First-principles data

Crystal, Symmetry, Functional, Result, measured
LaAuSb2, P4/nmm, r²SCAN+rVV10, ΔEf -0.87 eV/atom, -
Bi2O2Se, P-3m1, r²SCAN, ΔEf -0.98 eV/atom, "Bi2O2Se (I4/mmm): formation enthalpy -437.7 kJ/mol (298 K, temperature dependence of measured decomposition pressure)"
C2H5S2Cl9, P1, r²SCAN+D3, ΔEf -0.31 eV/atom, -
FeWCl6, Cc, r²SCAN+U+rVV10, calculated band gap Eg 1.27 eV, -